Computed values

crystal  symmetry  system  method  remark  result  observed
orthorhombic ordered Mo0.25W0.75S2  No. 44  -2% biaxial strain in the (010) plane  LDA  doubtful  m_e* 0.43 m_0  -
trigonal YAl2Si2  No. 164  at 8 GPa  PBEsol  -  DOS at E_F 0.308 states/eV per atom  -
vacancy-ordered double perovskite cesium hexachlorotellurate  -  +2% biaxial strain in the (001) plane, other dimensions held  CHGNet 0.3.0 (machine-learned potential)  -  ΔE vs. the undeformed cell 0.984 meV per atom; ⟨σ_∥⟩ (tension positive) 0.218 GPa  -
In4Al2N5Sb  Cm  -  PET-MAD-S 1.6 (machine-learned potential)  without LO-TO splitting  ω_max(Γ) 756 cm⁻¹  -
monoclinic ordered Hf0.5Ti0.5GeO4  No. 12  +1% biaxial strain in the (010) plane  HSE06  -  calculated E_g^dir 3.082 eV  -
NaNbO3  Amm2  -  PET-MAD-S 1.6 (machine-learned potential)  -  volume 12.4 Å³/atom  NaNbO3 (Pbcm): volume 11.88 Å³/atom (diffraction)
monoclinic VMoGe4  No. 11  -3% uniaxial strain along [100], other dimensions held  optB86b-vdW  -  calculated band gap E_g 0.00 eV  -
monoclinic CoPtPd2Si4  No. 6  +3% uniaxial strain along [010]  PBEsol  -  volume 13.9 Å³/atom  -
monoclinic Sr2CdTeO6  No. 12  -  PBEsol  -  ΔE_f -2.04 eV atom⁻¹  -
In2Ga2SSe3  -  sheet, +1.5% biaxial strain in its plane  PBE  -  m_e* 0.19 m_0  -
stannite-type copper manganese tin selenide  -  +5.4% shear strain between [001] and [100]  r2SCAN  -  net spin moment 0.61 μB/atom  -
Th2Sb2TeSe  P21/m  at 3 GPa  r2SCAN  -  density of electronic states g(E) within roughly 0.4 eV on either side of the Fermi level 0.455 states/eV per atom  -